Computed values

orthorhombic MnRhAsO (space group Pmmn) (spins up-up-down-down) was studied in GAM, where its net moment equals 0.0 μB/atom.
Within hybrid DFT (HSE06), orthorhombic Pb₄S₃Te (space group Amm2) is found to have a calculated smallest direct gap of 0.912 eV.
Within DFT (LDA), Cd2MgZn3S6 (space group Pm) (remark: doubtful: it includes the strain energy of another functional's geometry) is found to have an energy of formation of -0.9 eV/atom.
Within DFT (PBEsol), BaAuAg (space group C2/m) (-0.75% uniaxial strain along [100]) is found to have a volume of 27 Å³/atom.
Within rev-vdW-DF2, trigonal InGa₇Te₂Se₆ (space group P3m1) (+0.8% biaxial strain in the (0001) plane) is found to have a volume of 27 Å³/atom.
monoclinic ZrPtSn₂S₈ (space group C2/m) was studied in PET-OMAD-S (machine-learned potential), where its shear modulus (Hill average) equals 23.30 GPa, its Young's modulus (Hill average) equals 57.99 GPa, its Poisson's ratio (Hill average) equals 0.244, its longitudinal speed of sound in a polycrystal equals 3.756 km/s, its transverse speed of sound in a polycrystal equals 2.184 km/s and its elastic Debye temperature equals 257.1 K.
Within hybrid DFT (HSE06), trigonal Zn₂EuSb₂ (space group P3̄m1) is found to have a net moment of 1.4 μB/atom. Measurements on it find a saturation moment per atom of 1.318 μB (trigonal, single crystal, in a saturating field, 1.72 K, SQUID magnetisation).
1T-VTe2 (space group P-3m1) (spins alternating (0001) planes) was studied in rev-vdW-DF2, where its density of states within about 0.4 eV of the Fermi level equals 0.862 states/eV per atom, its largest spin moment on one atom equals 0.797 μB and its energy relative to the ferromagnetic start equals 1.88 meV per V atom.
hexagonal Hf₃RhFe₂Al₃ (space group P6̄2m) was studied in DFT (r2SCAN), where its density of states within about 0.2 eV of the Fermi level equals 0.727 states/eV per atom, its shear modulus (Hill average) equals 59.66 GPa, its Young's modulus (Hill average) equals 159.4 GPa, its elastic constant C11 equals 234.5 GPa, its elastic constant C12 equals 118.1 GPa and its elastic constant C13 equals 143.0 GPa.
Within DFT (PBEsol), rhombohedral Cd₃Hg₄Se₂Te₅ (space group R3m) is found to have a volume of 33 Å³/atom.
cubic Pb₂ZnWO₆ (space group Fm3̄m) was studied in DFT (PBEsol), where its volume equals 13 Å³/atom.
cubic CdO (space group Pm3̄m) was studied in rSCAN, where its density of states within about 0.2 eV of the Fermi level equals 0.265 states/eV per atom and its mean Fermi velocity equals 1.500 10⁵ m/s.
Within rev-vdW-DF2, monoclinic Pb₂BiTaO₆ (space group C2/m) (-3% biaxial strain in the (100) plane) is found to have a volume of 15 Å³/atom.
orthorhombic Sc₄Sb₃Se (space group Cmmm) (+1% biaxial strain in the (001) plane, other dimensions held) was studied in DFT (r2SCAN), where its density of states within about 0.2 eV of the Fermi level equals 0.306 states/eV per atom, its energy relative to the unstrained cell equals 2.381 meV/atom and its mean in-plane stress, positive in tension equals 1.645 GPa.
Ru2Al3 (space group I4/mmm) (-1% biaxial strain in the (001) plane) was studied in PET-OMAD-S (machine-learned potential), where its volume equals 13 Å³/atom.
Within r2SCAN+rVV10, hexagonal SrNiO3 (space group P63/mmc) (-1.5% uniaxial strain along [1-100]) (remark: doubtful) is found to have a hole mass (harmonic mean over directions) of 3.713 m_e.